NaCaBi (F-43m) / hybrid DFT (HSE06) / calculated smallest direct gap: 1.595 eV / harmonic mean of the directional hole effective masses: 1.310 m_e
La₃GeTe₂ (P3̄m1) / DFT (PBEsol) / electrical resistivity at 300 K: 32.2 μΩ·cm
VCoSi (F-43m), +1.6% biaxial strain in the (001) plane / DFT (PBEsol) / cell volume per atom: 13.1 A^3/atom; vs experiment: unstrained VCoSi (Pnma): volume 12.23 Å³/atom (293 K, diffraction)
As₄Te₄SeS (P2/m) / r2SCAN+D3(BJ) / calculated smallest direct gap: 0.752 eV
NaCuC₂ (P4/mmm) / hybrid DFT (HSE06) / a: 3.791 Å / unit-cell parameter c: 4.963 Å / mass density: 2.573 g/cm^3 / ⟨d_NN⟩: 1.774 Å; vs experiment: a = 3.766 Å (X-ray powder diffraction)
Zn₃Ga₃Si₂TaO₁₄ (P321) / DFT (r2SCAN) / CBM effective mass: 0.35 m_e
ordered MoS₀.₅Se₁.₅ (C2/m) / DFT (LDA) (remark: doubtful: it includes the strain energy of another functional's geometry) / E_form: -0.81 eV per atom
SrNiCuZn (R3m) / DFT (LDA) / N(E) within ~0.2 eV of E_F: 0.497 states/eV per atom / average electron speed at the Fermi level: 5.045 10⁵ m/s
LaRuBiO₆ (P312) / hybrid DFT (HSE06) / maximum local spin moment: 1.590 μB
LiCdPTe₄ (I4̄), uniaxially strained by -2.4% along [110] / DFT (r2SCAN) / cell volume per atom: 34.0 A^3/atom
Al₂B₄As₅P (Cm) / hybrid DFT (HSE06) / calculated E_gap: 0.70 eV
MoCo₂ (Cmcm) / DFT (r2SCAN) (remark: doubtful: a missing or small moment may come from starting with too little spin, or none) / E_form: 0.21 eV per atom